Computed values

compound  space group  functional  remark  result  observed
zircon-type yttrium chromate(V)  -  PBEsol  -  volume 13.0 Å³ per atom  volume = 13.17 Å³/atom (diffraction)
hcp Cd  P63/mmc  revPBE  -  lattice constant a 3.070 Å; lattice constant c 5.846 Å  a = 2.98, c = 5.63 Å (hcp, 298 K)
Heusler Ni₂VSn  Fm3̄m  r2SCAN+rVV10  in its own antiferromagnetic order  magnetic moment 0.00 μB per atom  -
Li3NiCoMnO6  C2  PBE  -  lattice constant a 4.986 Å; lattice constant b 8.659 Å; lattice constant c 5.046 Å; cell angle β 109.33 degrees  -
ScAu₂  I4/mmm  vdW-DF-cx  -  formation energy -0.86 eV per atom  formation enthalpy = -250.2 kJ/mol (high-temperature direct synthesis calorimetry)
CaPtO₃  Cmcm  revTPSS  -  elastic constant C33 315 GPa; elastic constant C44 68.0 GPa; elastic constant C66 90.1 GPa  -
rock-salt ytterbium(II) sulfide  Fm3̄m  vdW-DF-cx  -  isotropic shear modulus 56.5 GPa; isotropic Young's modulus 134 GPa; isotropic Poisson's ratio 0.183; elastic constant C11 195 GPa; elastic constant C12 8.1 GPa; elastic constant C13 8.1 GPa  -
chromous orthosilicate  Fddd  rev-vdW-DF2  -  lattice constant a 5.737 Å; lattice constant b 9.618 Å; lattice constant c 11.027 Å  a = 5.7, b = 9.585, c = 11.165 Å (diffraction, on the paper's own axes)